Computed values

Calculations on AlIn2As2Sb (I-4m2, No. 119) with r²SCAN (remark: without LO-TO splitting) yield a highest zone-center phonon frequency of 331 cm-1.
Calculations on BaMgCd (P-6m2) with GGA-PBEsol (remark: without LO-TO splitting) yield a highest zone-center phonon frequency of 182 cm-1.
With GGA-PBEsol, we obtain for chalcopyrite CuInS2 (I-42d) (at 3 GPa) (remark: without LO-TO splitting) a highest zone-center phonon frequency of 338 cm-1. Measurements on CuInS2 (I-42d) at ambient pressure find a highest zone-centre phonon of 328 cm⁻¹ (infrared spectroscopy).
With B3LYP, we obtain for InBaO6I (P312, No. 149) (remark: without LO-TO splitting) a highest zone-center phonon frequency of 683 cm-1.
With PET-OMat-S (machine-learned potential), we obtain for TlSbTe2 (thallium antimony telluride) (R3m, No. 160) (remark: without LO-TO splitting) a highest zone-center phonon frequency of 139 cm-1.
With r²SCAN, we obtain for Mg2RaTeS2 (Immm, No. 71) (lattice fixed to that of RaMg2SeS2) (remark: without LO-TO splitting) a highest zone-center phonon frequency of 350 cm-1.
With r2SCAN+D3(BJ), we obtain for Na2SiTeO6 (R3, No. 146) (remark: without LO-TO splitting) a highest zone-center phonon frequency of 753 cm-1.
With GGA-PBEsol, we obtain for AlZnSr2 (R3m, No. 160) (remark: without LO-TO splitting) a highest zone-center phonon frequency of 258 cm-1.
Calculations on BAlAs2 (Pmm2, No. 25) ((001) in-plane biaxial strain of -3%) with GGA-PBEsol (remark: without LO-TO splitting) yield a highest zone-center phonon frequency of 645 cm-1.
Calculations on Cu2Ba4AsP (P2/m, No. 10) with r²SCAN (remark: without LO-TO splitting) yield a highest zone-center phonon frequency of 196 cm-1.
With r²SCAN, we obtain for CsKPdGe2 (P-6m2) (remark: without LO-TO splitting) a highest zone-center phonon frequency of 389 cm-1.
Calculations on RbKCa2P2 (P4mm) (on the lattice of RbKCa2As2) with GGA-PBEsol (remark: without LO-TO splitting) yield a highest zone-center phonon frequency of 232 cm-1.